DFT results

## AgYOS (space group Pmm2)
GW (G0W0@PBE) results
calculated E_gap: 1.3 eV

## ordered InGa0.5Al0.5O3 (space group P-6m2), +1.5% biaxial strain in the (11-20) plane
HSE06@PBE results
calculated E_gap: 3.0 eV

## GeSc2Se2Te2 (space group Imm2), -2% biaxial strain in the (001) plane
r2SCANh results
remark: doubtful: the step to a band edge, which was taken from another method's bands, may not hold here
calculated smallest valence-to-conduction band gap at the same k-point: 0.868 eV

## TiCo2Ta (space group P4/mmm), +1.2% shear strain between [001] and [110]
GGA-PBEsol results
average nearest-neighbor distance: 2.578 Å
distance from cobalt to the closest atom in its first coordination shell: 2.578 Å
first-shell Co bond distance (max.): 2.599 Å

## Ba3ZrTi2O9 (space group Pmm2), +3.38% shear strain between [100] and [010]
r²SCAN results
remark: doubtful: the cell may not be fully relaxed
hole eff. mass (directional harmonic avg.): 1.344 m_0
E_strain: 5.416 meV atom⁻¹
shearing stress (τ): 3.765 GPa

## KCNTe (space group Pbcm)
PET-OMAD-S (machine-learned potential) results
remark: without LO-TO splitting
top zone-centre optical mode: 2047 cm⁻¹

## IrPt2NiSi4 (space group Pm)
PET-OMat-S (machine-learned potential) results
incompressibility: 184 GPa

## PtNi3SnSi (space group P3m1)
SevenNet-l3i5 (machine-learned potential) results
cell volume per atom: 14 Å³/atom

## AlB3As4 (space group Imm2)
PBE+D3(BJ) results
remark: doubtful
electronic density of states near the Fermi level (within about 0.2 eV): 0.065 states/eV per atom

## ordered Zn0.5Hg0.5S0.5Se0.5 (space group P3m1)
GW (G0W0@PBE) results
calculated smallest valence-to-conduction band gap at the same k-point: 0.798 eV

## ordered CuIn0.5Ga0.5O2 (space group P-3m1)
PBEsol+U results
electron effective mass: 0.35 m_0

## Fe2Ni3 (space group R-3m), +1.5% biaxial strain in the (0001) plane
GGA-PBEsol results
remark: doubtful
magnetic moment: 1.4 μB/atom
measured: unstrained Fe0.4Ni0.6 (alloy, Fm-3m): saturation moment per atom = 1.5 μB (magnetisation)